Calculated properties

| compound | symmetry | theory | remark | result | experiment |
|---|---|---|---|---|---|
| 3R-LaCuO2 | - | LDA | - | a 3.797 Å; lattice parameter c 16.549 Å | a = 3.83, c = 17.1 Å (diffraction) |
| Os2Si3 | #60 | revPBE+D3 | - | a 11.053 Å; lattice constant b 8.932 Å; lattice parameter c 5.543 Å | a = 11.094, b = 8.927, c = 5.551 Å (diffraction, on the paper's own axes) |
| TbB4 | #127 | PBE+D3 | - | a 7.063 Å; lattice parameter c 3.998 Å | a = 7.118, c = 4.029 Å (tetragonal) |
| Tl2CdSnSe4 | #121 | HSEsol | - | a 8.004 Å; lattice parameter c 6.836 Å | a = 8.049, c = 6.857 Å (polycrystal, powder X-ray diffraction) |
| pyrochlore Y2Ti2O7 | #227 | PBEsol | - | a 10.047 Å | a = 10.09 Å (pyrochlore, X-ray diffraction) |
| sanbornite (BaSi2O5) | - | revPBE | - | a 13.800 Å; lattice constant b 7.858 Å; lattice parameter c 4.767 Å | a = 13.512, b = 7.69, c = 4.634 Å (diffraction, on the paper's own axes) |
| BaSnS2 | #14 | PBE | - | a 6.173 Å; lattice constant b 12.496 Å; lattice parameter c 6.328 Å; beta 94.80 degrees | a = 6.092, b = 12.162, c = 6.246 Å (monoclinic, P21/c setting, powder XRD, on the paper's own axes) |
| antifluorite Li2S | Fm-3m | r2SCAN | - | a 5.691 Å | a = 5.72 Å (cF12) |
| RTP (RbTiO(PO4)) | - | revPBE+D3 | - | a 13.047 Å; lattice constant b 6.565 Å; lattice parameter c 10.566 Å | a = 12.963, b = 6.503, c = 10.562 Å (293 K, diffraction, on the paper's own axes) |
| Pb | Fm-3m | revTPSS | - | a 4.940 Å | a = 4.95 Å (cF4, 298 K) |
| CrCl2 | #58 | r²SCANh | - | a 6.043 Å; lattice constant b 6.706 Å; lattice parameter c 3.462 Å | a = 6.621, b = 5.957, c = 3.48 Å (diffraction, on the paper's own axes) |
| CsOH | #36 | LAK | - | a 4.367 Å; lattice constant b 11.531 Å; lattice parameter c 4.511 Å | - |
| schreibersite (Fe3P) | - | vdW-DF3-opt2 | - | a 8.970 Å; lattice parameter c 4.344 Å | a = 9.102, c = 4.459 Å (295 K, powder X-ray diffraction) |
| LaV2Al20 | Fd-3m | revTPSS | - | a 14.484 Å | a = 14.622 Å (diffraction) |
| zinc-blende ZnSe | F-43m | HSE06+D3 | - | a 5.622 Å | a = 5.669 Å (300 K) |
| K3Ta2AsS11 | #9 | revPBE | it relaxed far from the starting structure | a 14.804 Å; lattice constant b 14.394 Å; lattice parameter c 10.141 Å; beta 99.16 degrees | - |
| TbN | #225 | optB86b-vdW | - | a 4.916 Å | a = 4.933 Å (NaCl type) |
| AuBe5-type ZrNi5 | F-43m | PBE | - | a 6.705 Å | a = 6.72 Å |
| orthoferrite TbFeO3 | - | r²SCANh | - | a 5.594 Å; lattice constant b 7.601 Å; lattice parameter c 5.280 Å | a = 5.598, b = 7.642, c = 5.329 Å (powder XRD, on the paper's own axes) |
| Mg7Si4O14(OH)2 | #5 | r²SCAN+D3 | - | a 10.145 Å; lattice constant b 11.552 Å; lattice parameter c 5.648 Å; beta 126.41 degrees | - |
| gamma-CuBr | #216 | HSE06+D3 | - | a 5.621 Å | a = 5.68 Å (cubic) |
| SnP2S6 | #146 | LAK | - | a 6.109 Å; lattice parameter c 20.037 Å | a = 5.999, c = 19.424 Å (layered rhombohedral R3, hexagonal setting) |
| B1 KBr | - | PBE | - | a 6.702 Å | a = 6.6 Å (NaCl type, 298 K) |
| Nb5Si3 | #140 | BEEF-vdW | - | a 6.599 Å; lattice parameter c 11.920 Å | a = 6.57 Å (α, tetragonal) |